Computed values

formula  space group  functional  result  experiment
Y2Rh3Si  R-3m  r²SCAN  formation energy -1.00 eV per atom  -
Mn2OF2  Cc  r²SCAN  calculated lowest direct bandgap 2.06 eV  -
Sc2Pt5In4  P3m1  PBEsol  αK_T (PBEsol, 300 K) 5.69 MPa/K  -
K2AgCuF6  I4/mmm  r²SCAN  volume per atom 14.6 Å^3/atom  -
Li2NiGeO4  Pmn21  r2SCAN+U  net spin moment 0.00 μB/atom  -
CoGeO3  P-31c  r2SCAN+U  volume per atom 10.0 Å^3/atom  CoGeO3 (C2/c): volume 11.11 Å³/atom (diffraction)
CsSnSbSe3  Cm  r2SCAN+rVV10  net spin moment 0.00 μB/atom  -
K3CoF6  P21/c  r2SCAN+U  maximum spin polarization of the current over all directions 0.0 %; maximum altermagnetic splitting ΔE_max 0.00 eV; mean altermagnetic spin-splitting energy ⟨ΔE⟩ 0.000 eV; stabilization energy of the best altermagnetic state over the best non-altermagnetic state -0.2 meV per magnetic atom  -
BaTaN2  P4/nmm  r²SCAN  volume per atom 17.1 Å^3/atom  -
LaNi3Rh2  P6/mmm  r²SCAN  net spin moment 0.49 μB/atom  -
NaZnAlAs2  P3m1  HSE06  calculated energy gap 1.37 eV  -
La2FeReN6  Fm-3m  r²SCAN  formation energy -0.66 eV per atom  -
TlAgCdSe2  Pnma  r2SCAN+rVV10  volume per atom 25.5 Å^3/atom  -
KAuF4  I4/mcm  G0W0 from r2SCAN, before the exciton  calculated G0W0 band gap without excitonic effects 6.86 eV  -
ε-Fe5Al8  -  r²SCAN  density 4.87 g cm⁻³; density of states at the Fermi level 0.19 per eV per atom  -
Fe2O3  Cmc21  HSE06  calculated energy gap 4.17 eV  Fe2O3 (R-3c): band gap 2.3 eV